Calculated properties

La3SbN (Pm-3m) was studied in r²SCAN+rVV10, where its mean atomic volume equals 25.9 Å3/atom.
Within r²SCAN+rVV10, rhombohedral TlSbTe₂ (No. 166) is found to have a mean atomic volume of 33.3 Å3/atom. Experiment gives it a volume of 32.93 Å³/atom (diffraction).
tetragonal LiK₂S (No. 129) was studied in PBEsol, where its mean atomic volume equals 31.8 Å3/atom.
Within HSE06, monoclinic NbCuTl₂Se₄ (No. 5) is found to have a mean atomic volume of 29.8 Å3/atom.
Within r²SCAN, tetragonal Cu₂SrS₂ (No. 139) is found to have a mean atomic volume of 17.8 Å3/atom.
trigonal Au₂BaNaSb₂ (No. 164) was studied in r²SCAN+rVV10, where its mean atomic volume equals 27.3 Å3/atom.
Within PBEsol, LiCdGa (Pnma) is found to have a mean atomic volume of 17.2 Å3/atom.
K2NaVF6 (Fm-3m) was studied in r²SCAN+U, where its mean atomic volume equals 14.3 Å3/atom.